Simulation summary

FePd2Cu (space group P4/mmm) by WC => density of states within about 0.4 eV of the Fermi level 0.717 states/eV per atom, spin polarisation near the Fermi level -42.67 %, largest spin moment on one atom 2.899 μB, magnetocrystalline anisotropy (positive for an easy axis) 0.024 meV/atom, magnetocrystalline anisotropy per volume (positive for an easy axis) 0.288 MJ/m³, orbital moment of the most magnetic element 0.081 μB
ScTe (scandium monotelluride) (space group P6_3/mmc) by HSE => volume 25 Å³ per atom [experiment: volume 24.71 Å³/atom (293 K, diffraction)]
Co4CuAg (space group P4/nmm), superlattice with 2/2 periodicity by r²SCAN => net magnetic moment 1.2 μB per atom
YbPtPb2 (space group P4/mmm) by r²SCAN (remark: doubtful: two programs disagree under PBEsol) => density 13.99 g/cm³, lattice constant a 4.525 Å, lattice constant c 4.536 Å
AgFeCl3I (space group P1) by GGA-PBEsol => formation energy -0.6 eV per atom
PdAuSn8 (space group P2/c), superlattice with 2/2 periodicity by PET-MAD-S 1.6 (machine-learned potential) => bulk modulus 55 GPa
SrInBi2 (space group P4/mmm) by PET-MAD-S 1.6 (machine-learned potential) => elastic constant C44 17.89 GPa, Poisson's ratio (Hill average) 0.354, longitudinal speed of sound in a polycrystal 2.605 km/s, transverse speed of sound in a polycrystal 1.236 km/s, elastic Debye temperature 131.6 K
YGaSi2 (space group P4/mmm) by r2SCAN+rVV10 => density of states within about 0.4 eV of the Fermi level 0.365 states/eV per atom
AgAuSnO2 (space group C2/c) by r²SCAN => mean electron effective mass 0.45 electron masses
InSn (space group P4/mmm), superlattice with 3/3 periodicity by GGA-PBEsol => density of states within about 0.4 eV of the Fermi level 0.481 states/eV per atom
NaCuMnSe2 (space group P3m1) by vdW-DF-C09 (remark: doubtful: it includes the strain energy of another functional's geometry) => formation energy -0.4 eV per atom
Zr4In2AlGa (space group Cmmm), superlattice with 1/1 periodicity by OFR2 => formation energy -0.4 eV per atom
FrCsPtH2 (space group I4mm), 1 + 1 superlattice by vdW-DF2 (remark: doubtful) => hole mass (harmonic mean over directions) 3.116 m_e
CdY3Al2 (space group P4/mmm) by HSE => density of states within about 0.4 eV of the Fermi level 0.393 states/eV per atom, highest zone-centre vibration of the computed cell 231.9 cm⁻¹
phi-AgIn2 by DFT-LDA => calculated band gap 0.0 eV [experiment: band gap 0 eV (C16, a metal, no gap)]
ordered Fe3Al0.5Ga0.5 (space group P4/mmm), superlattice with 1/1 periodicity by AM05 => net magnetic moment 1.5 μB per atom